[rev-vdW-DF2] BaFe2P2 (barium iron phosphide) in I4/mmm, P = 10 GPa: volume = 16.4 Å³/atom; vs observed: BaFe2P2 (I4/mmm) at ambient pressure: volume = 18.35 Å³/atom (diffraction)
[PET-MAD-S 1.6 (machine-learned potential)] As1 B1 Ga2 Sb2 in I-4m2: volume = 19.5 Å³/atom
[PBEsol] MgCdC12 in P6/mmm, at 5 GPa: volume = 10.5 Å³/atom
[LDA] wurtzite GaP in P63mc, +1.5% biaxial strain in the (0001) plane: volume = 20.5 Å³/atom; vs observed: unstrained GaP (F-43m): volume = 20.24 Å³/atom (diffraction)
[PBE+U] K4CaNi3F12 (potassium calcium nickel fluoride) in Cmmm: volume = 14.5 Å³/atom
[PBEsol] K2NaNb3S9 in P3m1: volume = 23.0 Å³/atom
[PBE] GeSi3C in R3m, +2.4% biaxial strain in the (0001) plane: volume = 17.6 Å³/atom
[rev-vdW-DF2] ZrMoSe4 (zirconium molybdenum selenide) in P2/m: volume = 22.0 Å³/atom
[r²SCAN] BaMnSb2 (barium manganese antimonide) in I4/mmm, P = 2 GPa: volume = 29.6 Å³/atom; vs observed: BaMnSb2 (I4/mmm) at ambient pressure: volume = 31.22 Å³/atom (diffraction)
[LDA] GaN (gallium nitride) in P6_3/mmc: volume = 14.6 Å³/atom; vs observed: GaN (P63mc): volume = 11.52 Å³/atom (diffraction)
[PET-OMat-S (machine-learned potential)] Si3C2Ge in P3m1: volume = 13.2 Å³/atom
[LDA] WMoS2Te2 in P-6m2, at 2 GPa: volume = 19.8 Å³/atom
[LDA] SnGe in R-3m, +3% biaxial strain in the (0001) plane: volume = 28.7 Å³/atom
[PBEsol] TiMoGe in P3m1: volume = 16.1 Å³/atom
[MACE-MPA-0 (machine-learned potential)] Ge1 Sc2 Se4 in I-4m2: volume = 23.9 Å³/atom
[r²SCAN] W2MoS9 (tungsten molybdenum sulfide) in Cmmm: volume = 27.6 Å³/atom
[PET-OMAD-S (machine-learned potential)] C1 Ge1 Sn1 Ti1 in Pmm2, under biaxial strain of -0.5% in the (001) plane: volume = 19.0 Å³/atom
[PET-MAD-S 1.6 (machine-learned potential)] YInGaN3 (yttrium indium gallium nitride) in Imm2: volume = 12.3 Å³/atom
[PBE] MnFePtNi in Pmmm (remark: not the ground state; doubtful: it relaxed to a cell whose proportions differ from the given one's by over 8%): volume = 13.2 Å³/atom
[CHGNet 0.3.0 (machine-learned potential)] K2BaSi4 in Ima2, +1.6% uniaxial strain along [010]: volume = 30.4 Å³/atom
[PET-OMat-S+D3(BJ) (machine-learned potential)] MgZnTe2 (magnesium zinc telluride) in P3m1: volume = 30.5 Å³/atom
[PBE] WTiO4 in Cmmm, -2.4% uniaxial strain along [001]: volume = 11.0 Å³/atom
[CHGNet 0.3.0 (machine-learned potential)] AlTiO3 (aluminum titanium oxide) in P3m1, P = 4.5 GPa: volume = 10.9 Å³/atom
[PET-OMat-S (machine-learned potential)] Ge2 Na1 O6 Y1 in P4/mmm, P = 4 GPa: volume = 10.5 Å³/atom